Computed values

[DFT-r2SCAN] GaInZn4O7 (#194), uniaxial strain ε = +2% along [1-100]: cell length a = 3.321 Å, c = 32.67 Å, mass per unit volume = 6.026 g cm⁻³, average distance from each atom to its closest neighbor = 1.969 Å, shortest Zn–neighbor distance in the first coordination shell = 1.957 Å, longest Zn bond length in the first coordination shell = 1.999 Å; vs expt.: unstrained GaInZn4O7 (P63/mmc): a = 3.285, c = 32.906 Å (single crystal, single-crystal XRD)
[DFT-r2SCAN] InZnPt (#216): cell length a = 6.173 Å, mass per unit volume = 10.60 g cm⁻³, average distance from each atom to its closest neighbor = 2.673 Å
[DFT-r2SCAN] Pt2LaSrAs2 (#164): cell length a = 4.318 Å, c = 8.598 Å, mass per unit volume = 9.170 g cm⁻³, average distance from each atom to its closest neighbor = 2.754 Å
[DFT-r2SCAN] GaSrSb (#156): cell length a = 4.439 Å, c = 5.207 Å, mass per unit volume = 5.217 g cm⁻³, average distance from each atom to its closest neighbor = 2.925 Å
[DFT-r2SCAN] tungsten diboride (#59): cell length a = 2.920 Å, b lattice parameter = 4.644 Å, c = 4.214 Å, mass per unit volume = 11.94 g cm⁻³, average distance from each atom to its closest neighbor = 1.952 Å; vs expt.: WB2 (hexagonal): density = 12.75 g/cm³
[r2SCAN+D3(BJ)] I2Br (#5): cell length a = 7.023 Å, b lattice parameter = 5.562 Å, c = 12.77 Å, mass per unit volume = 4.551 g cm⁻³, average distance from each atom to its closest neighbor = 2.759 Å, lattice parameter β (conventional cell) = 102.4 deg
[DFT-r2SCAN] alpha-ThSi2-type lanthanum disilicide: cell length a = 4.388 Å, c = 13.63 Å, mass per unit volume = 4.938 g cm⁻³, average distance from each atom to its closest neighbor = 2.602 Å; vs expt.: a = 4.318, c = 13.84 Å (Cc (ThSi2 type)), density = 5 g/cm³ (tetragonal, ThSi2 type)
[r2SCAN+D3(BJ)] InGaSSe (P3m1), +1.5% biaxial strain in the (0001) plane: cell length a = 3.856 Å, c = 8.019 Å, mass per unit volume = 4.753 g cm⁻³, average distance from each atom to its closest neighbor = 2.512 Å, shortest Se–neighbor distance in the first coordination shell = 2.605 Å, longest Se bond length in the first coordination shell = 2.605 Å
[DFT-r2SCAN] Ni2PdMoGe2 (#99), uniaxial strain ε = -1% along [001]: cell length a = 3.622 Å, c = 6.182 Å, mass per unit volume = 9.519 g cm⁻³, average distance from each atom to its closest neighbor = 2.415 Å, shortest Pd–neighbor distance in the first coordination shell = 2.464 Å, longest Pd bond length in the first coordination shell = 3.186 Å
[DFT-r2SCAN] Si7C (#115), under 10 GPa pressure: cell length a = 3.554 Å, c = 10.18 Å, mass per unit volume = 2.695 g cm⁻³, average distance from each atom to its closest neighbor = 2.159 Å, shortest C–neighbor distance in the first coordination shell = 2.011 Å, longest C bond length in the first coordination shell = 2.011 Å
[DFT-r2SCAN] Cs3TaO2S2 (Imm2): cell length a = 6.766 Å, b lattice parameter = 10.91 Å, mass per unit volume = 3.952 g cm⁻³, average distance from each atom to its closest neighbor = 2.448 Å, shortest O–neighbor distance in the first coordination shell = 1.811 Å, longest O bond length in the first coordination shell = 1.811 Å
[DFT-r2SCAN] CaWF6 (Fm-3m): cell length a = 8.411 Å, mass per unit volume = 3.772 g cm⁻³, average distance from each atom to its closest neighbor = 1.997 Å
[DFT-PBEsol] germanium monosulfide (#198): cell length a = 5.341 Å, mass per unit volume = 4.565 g cm⁻³, average distance from each atom to its closest neighbor = 2.632 Å; vs expt.: GeS (amorphous): density = 3.31 g/cm³ (red-brown form, specific gravity)
[DFT-r2SCAN] Cd4ZnS4Se (R3m), +3.6% biaxial strain in the (0001) plane: cell length a = 4.271 Å, c = 49.14 Å, mass per unit volume = 4.634 g cm⁻³, average distance from each atom to its closest neighbor = 2.512 Å, shortest Zn–neighbor distance in the first coordination shell = 2.334 Å, longest Zn bond length in the first coordination shell = 2.560 Å
[DFT-r2SCAN] InAgPdHf (#216): cell length a = 6.625 Å, mass per unit volume = 11.59 g cm⁻³, average distance from each atom to its closest neighbor = 2.869 Å
[DFT-r2SCAN] löllingite (iron diarsenide), under 4 GPa pressure: cell length a = 5.217 Å, b lattice parameter = 5.916 Å, c = 2.840 Å, mass per unit volume = 7.792 g cm⁻³, average distance from each atom to its closest neighbor = 2.337 Å, shortest Fe–neighbor distance in the first coordination shell = 2.337 Å; vs expt.: FeAs2 (Pnnm): a = 5.301, b = 5.986, c = 2.882 Å (diffraction, on the paper's own axes); FeAs2 (loellingite, Pnnm) at ambient pressure: density = 7.476 g/cm³ (299 K, X-ray cell volume)